{"formula": "AlMgPd2", "sg": "P4/mmm, #123", "xc": "optB88-vdW", "density of electronic states g(E) within roughly 0.4 eV on either side of the Fermi level [states/eV per atom]": 0.357}
{"formula": "VTi2Si3", "sg": "Amm2, #38", "xc": "r²SCAN", "density of electronic states g(E) within roughly 0.4 eV on either side of the Fermi level [states/eV per atom]": 0.594}
{"formula": "Ga2AgSe4", "sg": "I-4, #82", "case": "substitutional germanium impurity at the gallium site (Ge_Ga) (site 1 of 2), site fraction 1/10", "xc": "LDA", "density of electronic states g(E) within roughly 0.4 eV on either side of the Fermi level [states/eV per atom]": 0.585}
{"formula": "WTa3S6Se2", "sg": "Imm2, #44", "case": "neutral selenium on the sulfur site (Se_S) (next to 2 Ta and 1 W), 24-atom simulation cell, with respect to the elemental phases", "xc": "r²SCAN+D3(BJ)", "defect formation energy [eV]": 0.52}
{"formula": "Zn3HgSTe3", "sg": "P3m1, #156", "xc": "GGA-PBEsol", "elastic stiffness c44 [GPa]": 17.21, "polycrystalline Poisson's ratio ν (Hill average)": 0.329, "longitudinal wave speed cL in a polycrystal [km s⁻¹]": 3.511, "S-wave velocity of the polycrystalline material [km s⁻¹]": 1.773, "Debye temperature from elastic constants [K]": 196.8}
{"formula": "Sr3RhN3", "sg": "P63/m", "case": "(0001) surface, 13.1 Å film", "xc": "r²SCAN", "work function [eV]": 2.85}
{"formula": "Cu8In", "sg": "I4/mmm", "case": "(100) surface, 3.9 Å film", "xc": "GGA-PBEsol", "surface energy per unit area [J m⁻²]": 1.78}
{"formula": "Ga6Nb10C", "sg": "P-31m, #162", "case": "substitutional tin impurity at the gallium site (Sn_Ga), site fraction 1/12", "xc": "r²SCAN", "density of electronic states g(E) within roughly 0.4 eV on either side of the Fermi level [states/eV per atom]": 0.487}
{"formula": "TiVNi2SiGe3", "sg": "C2/m", "xc": "MACE-MPA-0 (machine-learned potential)", "G_Hill [GPa]": 41.92, "VRH Young's modulus [GPa]": 115.5, "maximum zone-centre phonon frequency ω_max of the modelled cell [cm⁻¹]": 320.4, "polycrystalline Poisson's ratio ν (Hill average)": 0.378, "longitudinal wave speed cL in a polycrystal [km s⁻¹]": 5.460, "S-wave velocity of the polycrystalline material [km s⁻¹]": 2.417}
{"formula": "Ca2ZnN2", "sg": "I4/mmm", "case": "(100) surface, 3.6 Å film", "xc": "HSE06@PBE", "calculated min. direct gap [eV]": 1.253, "experimental value": "bulk Ca2ZnN2 (crystalline Ca2ZnN2, I4/mmm): smallest direct gap 1.9 eV (powder)"}
{"formula": "(010) ZnCuPd3 surface", "sg": "Cmcm, #63", "case": "8.3 Å thick film", "xc": "HSE12s", "work function [eV]": 4.89}
{"formula": "Ga6In2Se7S", "sg": "P3m1, #156", "case": "substitutional chlorine impurity at the selenium site (Cl_Se) (site 3 of 7), site fraction 1/21", "xc": "LDA", "remark": "doubtful: it includes the strain energy of another functional's geometry", "substitution energy E_sub [eV]": 0.52}
{"formula": "RhCo2Ni", "sg": "P4mm", "case": "(110) surface, 7.2 Å film", "xc": "r²SCAN", "surface energy per unit area [J m⁻²]": 2.33}
{"formula": "MgB7", "sg": "C2/m", "xc": "DD-r²SCANH", "calculated largest energy gap near the Fermi level [eV]": 2.293, "calculated E_gap (HOMO-LUMO) [eV]": 2.293, "experimental value": "MgB7 (Imma): band gap 1.9 eV (single crystal, UV-vis spectroscopy)"}
{"formula": "Ba2FeBiO6", "sg": "Fm-3m", "case": "(110) surface, 5.8 Å film", "xc": "MACE-MPA-0 (machine-learned potential)", "remark": "not the ground state", "surface energy per unit area [J m⁻²]": 0.98}
{"formula": "(010) Fe2P2O7 surface", "sg": "P2_1/c, #14", "case": "9.8 Å thick film", "xc": "r²SCAN+rVV10", "surface energy per unit area [J m⁻²]": 0.79}